PBEsol gives Ge₃Si₂Sn in Imm2 (uniaxial strain ε = +0.5% along [001]) (remark: without LO-TO splitting) a highest-frequency Γ mode without LO–TO splitting of 399 1/cm.
MACE-MPA-0 (machine-learned potential) gives Cu₃KO₂ in R3̄m (remark: without LO-TO splitting) a highest-frequency Γ mode without LO–TO splitting of 614 1/cm.
PBE gives wurtzite zinc telluride in P6₃mc (remark: without LO-TO splitting) a highest-frequency Γ mode without LO–TO splitting of 174 1/cm. In experiments on ZnTe (zinc blende, F-43m), the highest zone-centre phonon is 177 cm⁻¹ (single crystal, 300 K, off-resonance Raman).
PBE gives Li₂O₆SbTa in R3 (at 9 GPa) (remark: without LO-TO splitting) a highest-frequency Γ mode without LO–TO splitting of 860 1/cm.
SevenNet-0 (machine-learned potential) gives CaLi₂MgO₈P₂ in P3̄ (remark: without LO-TO splitting) a highest-frequency Γ mode without LO–TO splitting of 1072 1/cm.
PBE+D3(BJ) gives In₈S₃Se₃Te₂ in P3m1 (remark: without LO-TO splitting) a highest-frequency Γ mode without LO–TO splitting of 255 1/cm.
PET-OMAD-S+D3(BJ) (machine-learned potential) predicts that AsAuBrSb in R3m (remark: without LO-TO splitting) has a highest-frequency Γ mode without LO–TO splitting of 306 1/cm.
PBEsol predicts that 2H-copper indium oxide in P6₃/mmc (-3% biaxial strain parallel to (0001)) (remark: without LO-TO splitting) has a highest-frequency Γ mode without LO–TO splitting of 720 1/cm. When unstrained CuInO2 (3-layer polytype, R-3m) is measured, the highest zone-centre phonon is 678 cm⁻¹ (powder, Raman).
PBE gives chalcopyrite MgSiN2 in I-42d (remark: without LO-TO splitting) a highest-frequency Γ mode without LO–TO splitting of 850 1/cm. As measured, MgSiN2 (wurtzite-derived orthorhombic, Pna21) has a highest zone-centre phonon of 1026 cm⁻¹ (powder, Raman).
MACE-MPA-0 (machine-learned potential) gives Al₂LaLuO₆ in P4/mmm (remark: without LO-TO splitting) a highest-frequency Γ mode without LO–TO splitting of 803 1/cm.
PBEsol gives Rb2TaNbO6 in P4/mmm (remark: without LO-TO splitting) a highest-frequency Γ mode without LO–TO splitting of 765 1/cm.
r2SCAN+rVV10 predicts that zinc-blende Si₀.₅Ge₀.₅ in F4̄3m (remark: without LO-TO splitting) has a highest-frequency Γ mode without LO–TO splitting of 418 1/cm. Measurements on Si0.5Ge0.5 (diamond-type random alloy, Fd-3m) find a highest zone-centre phonon of 490 cm⁻¹ (film, 300 K, Raman scattering).
GFN1-xTB (tight binding) gives AlGa₄InN₆ in Cm (remark: without LO-TO splitting) a highest-frequency Γ mode without LO–TO splitting of 503 1/cm.
PET-OMat-S (machine-learned potential) gives cubic indium(III) nitride (uniaxial strain ε = +2% along [111]) (remark: without LO-TO splitting) a highest-frequency Γ mode without LO–TO splitting of 429 1/cm. In the lab, InN (F-43m) shows a highest zone-centre phonon of 457 cm⁻¹ (film, Raman scattering).
PBE predicts that BaO₆PbSn₂ in P4/mmm (remark: without LO-TO splitting) has a highest-frequency Γ mode without LO–TO splitting of 681 1/cm.
MACE-MPA-0+D3(BJ) (machine-learned potential) gives zinc-blende mercuric telluride (+2.4% strain along the [001] axis, no transverse cell relaxation) (remark: without LO-TO splitting) a highest-frequency Γ mode without LO–TO splitting of 102 1/cm. Measurements on HgTe (zinc blende, F-43m) find a highest zone-centre phonon of 116 cm⁻¹ (film, 1.5 K, resonant Raman scattering).
PBE gives magnesium germanium nitride (MgGeN₂) in R3̄m (uniaxial strain ε = -1.6% along [0001]) (remark: without LO-TO splitting) a highest-frequency Γ mode without LO–TO splitting of 662 1/cm.
MACE-MPA-0 (machine-learned potential) gives O₆Sr₂TiZr in Amm2 (input structure: Amm2 (No. 38)) (remark: without LO-TO splitting) a highest-frequency Γ mode without LO–TO splitting of 770 1/cm.
SevenNet-0 (machine-learned potential) predicts that NbO₆Pb₂Zr in P4/mmm (remark: without LO-TO splitting) has a highest-frequency Γ mode without LO–TO splitting of 592 1/cm.
PBE predicts that indium(III) antimonide (InSb) (uniaxial strain ε = +1% along [001]) (remark: without LO-TO splitting) has a highest-frequency Γ mode without LO–TO splitting of 166 1/cm. In experiments on unstrained InSb (F-43m), the highest zone-centre phonon is 184.8 cm⁻¹.
PET-OMat-S (machine-learned potential) gives ordered Zn₀.₅Cd₀.₅Te in P4̄m2 (+3.6% biaxial strain parallel to (001)) (remark: without LO-TO splitting) a highest-frequency Γ mode without LO–TO splitting of 152 1/cm.
PBE gives C₆Si₅Sn in Cm (remark: without LO-TO splitting) a highest-frequency Γ mode without LO–TO splitting of 843 1/cm.
PBEsol predicts that aluminum antimonide (AlSb) in R3̄m (at 8 GPa) (remark: without LO-TO splitting) has a highest-frequency Γ mode without LO–TO splitting of 245 1/cm. In the lab, AlSb (F-43m) at ambient pressure shows a highest zone-centre phonon of 319 cm⁻¹ (infrared reststrahlen reflectivity).
PBE+D3(BJ) predicts that CuPt-ordered In₀.₅Ga₀.₅P in R3m (remark: without LO-TO splitting) has a highest-frequency Γ mode without LO–TO splitting of 354 1/cm. Experiment gives In0.5Ga0.5P (alloy, F-43m) a highest zone-centre phonon of 372 cm⁻¹ (infrared transmission).
rigid-ion Morse (force field) gives O₆SnSr₂Zr in C2/m (remark: without LO-TO splitting) a highest-frequency Γ mode without LO–TO splitting of 899 1/cm.
PBEsol predicts that YAlO3 in Imma (-0.75% uniaxial strain along [001]) (remark: without LO-TO splitting) has a highest-frequency Γ mode without LO–TO splitting of 765 1/cm.
PBEsol gives HfN₂V in P6̄m2 (remark: without LO-TO splitting) a highest-frequency Γ mode without LO–TO splitting of 673 1/cm.
r2SCAN predicts that Sc2InGaO6 in R3 (+3% uniaxial strain along [1-100]) (remark: without LO-TO splitting) has a highest-frequency Γ mode without LO–TO splitting of 640 1/cm.
SevenNet-0 (machine-learned potential) gives Al₂BaO₆Zr in Imm2 (remark: without LO-TO splitting) a highest-frequency Γ mode without LO–TO splitting of 741 1/cm.
SCAN gives gold monochloride (AuCl) in P6₃/mmc (remark: doubtful: it relaxed to a cell whose proportions differ from the given one's by over 8%; without LO-TO splitting) a highest-frequency Γ mode without LO–TO splitting of 82 1/cm.
PET-OMat-S (machine-learned potential) gives V2RuNiSi2 in R3m (remark: without LO-TO splitting) a highest-frequency Γ mode without LO–TO splitting of 333 1/cm.
MACE-MPA-0 (machine-learned potential) predicts that 1T-palladium ditelluride (uniaxial strain ε = -2% along [11̄00]) (remark: without LO-TO splitting) has a highest-frequency Γ mode without LO–TO splitting of 156 1/cm.